DFT results

crystal & symmetry & system & method & remark & result & lab value \\
\hline
Ni$_4$GeSi$_3$ & Pm & - & PET-OMat-S (machine-learned potential) & - & E$_{form}$ -0.4 eV/atom & - \\
CuZn2O3 & Cm & - & DFT-PBEsol & - & magnetic moment per atom 0.1 μB per atom & - \\
CrTiN$_2$ & P4/mmm & - & PET-OMat-S (machine-learned potential) & - & E$_{form}$ -1.1 eV/atom & - \\
WMo$_3$Se$_2$Te$_6$ & P$\bar{6}$m2 & - & PBE0@PBE & - & calculated E$_{gap}$ 1.4 eV & - \\
Mg$_2$SnSiN$_4$ & C2 & external pressure of 12 GPa & DFT-PBE & - & calculated E$_{gap}$ 2.5 eV & - \\
2H-metallic silver & - & -1% strain applied along the [0001] axis & DFT (LDA) & - & volume 16 A^3/atom & unstrained Ag (P63/mmc): volume = 17.81 Å³/atom (diffraction) \\
TaPtS$_4$ & P2/m & using the TaPtSe$_4$ cell parameters & rev-vdW-DF2 & - & mean density of states in a window of roughly ±0.2 eV centred on E$_F$ 0.528 states/eV per atom & - \\
Na3HF2 & C2/m & - & DFT-PBE & - & volume 13 A^3/atom & - \\
ZnIn$_2$Te$_4$ (zinc indium telluride) & I$\bar{4}$ & under biaxial strain of +1.6% in the (001) plane, other dimensions fixed & DFT-PBE & - & calculated E$_{gap}$ 0.8 eV & unstrained ZnIn2Te4 (I-4): band gap = 1.4 eV (indirect, photoconductivity) \\
PtNi3GeSi3 & Pm & +1.5% uniaxial strain along [001] & DFT-PBE & - & volume 14 A^3/atom & - \\
GaAl$_5$Sb$_6$ & Cm & - & DFT-r2SCAN & - & lattice constant a 19.01 Å; b 4.371 Å; c-axis lattice parameter 8.742 Å; density ρ 4.394 g/cm^3; mean nearest-neighbor separation 2.671 Å; β (conventional cell) 103.3 deg & - \\
HfGe2SiO8 & Pm & +0.8% biaxial strain in the (001) plane & r2SCAN+rVV10 & doubtful: it includes the strain energy of another functional's geometry & ΔE vs. the undeformed cell 2.989 meV atom⁻¹ & - \\